| Crystal | Symmetry | System | Functional | Remark | Mean atomic volume [Å³/atom] | experiment |
|---|---|---|---|---|---|---|
| KLiPdCl<sub>6</sub> | P312, no. 149 | (11-20) plane strained biaxially by -1.6% | r2SCAN meta-GGA | - | 26.3 | - |
| RbKNa<sub>2</sub>Se<sub>2</sub> | P4mm, no. 99 | - | r2SCAN meta-GGA | - | 30.0 | - |
| B20 PtAl | - | [111] axis strained uniaxially by +3.6% | TPSS | - | 14.8 | - |
| VSi<sub>2</sub> | Fddd, no. 70 | - | vdW-DF2 | - | 13.6 | VSi2 (P6422): volume 12.82 Å³/atom (diffraction) |
| Cd<sub>2</sub>OS | I-42d, no. 122 | - | r2SCAN meta-GGA | - | 20.3 | - |
| Ca3As2 | P-3m1 | - | DFT (PBEsol) | - | 27.0 | - |
| Sn<sub>5</sub>S<sub>2</sub>Se<sub>3</sub> | I4/mmm, no. 139 | - | r2SCAN meta-GGA | - | 26.1 | - |
| AuAlSe<sub>2</sub> | P-4m2, no. 115 | - | rVV10 | - | 23.6 | - |
| MgHg<sub>2</sub>ZnTe<sub>4</sub> | P3m1, no. 156 | - | r2SCAN0 | - | 32.7 | - |
| YNiSi<sub>2</sub> | R-3m, no. 166 | - | DFT-LDA | - | 15.8 | - |
| CoB | Pnma, no. 62 | (010) plane strained biaxially by +3% | MACE-MPA-0 (machine-learned potential) | - | 8.0 | unstrained CoB (Pnma): volume 7.86 Å³/atom (diffraction) |
| CdCo<sub>2</sub>O<sub>3</sub> | P3m1, no. 156 | - | HSE06 hybrid DFT | not the ground state | 13.3 | - |